Compound  Symmetry  Case  Theory  Calculated band gap [eV]  observed
ordered Hf0.5Zr0.5O2  -  freestanding sheet, uniaxial strain of +2% in the sheet plane, transverse to the shortest primitive vector, no Poisson relaxation  PBE  4.44  -
M'-type YTaO4  -  -1% biaxial strain parallel to (010)  PBE  4.10  YTaO4 (P2/c): optical gap 5.1 eV (at an unstated temperature, from absorption and luminescence, on a powder)
BiAsSeTe2  -  freestanding sheet, same cell size and shape as BiInSeTe2  HSE03  0.69  -
trigonal WTiS3Te  P3m1  -  PBEsol  0.00  -
CuAu-ordered In0.5Ga0.5P  P-4m2  -2% biaxial strain parallel to (001)  HSE06@PBE  1.58  unstrained In0.5Ga0.5P (alloy, F-43m): band gap 1.9 eV (298 K, direct, random alloy (disordered Ga/In))
trigonal ordered MoSe0.5Te1.5  P3m1  P = 1 GPa  PBE0@PBE  1.54  -
AlGe2TaO6  P4/mmm  -  PBE  1.22  -
orthorhombic KBiHf2O6  Pmm2  uniaxial strain ∥ [010]: +3%, transverse dimensions constant  HSE06@PBE  4.66  -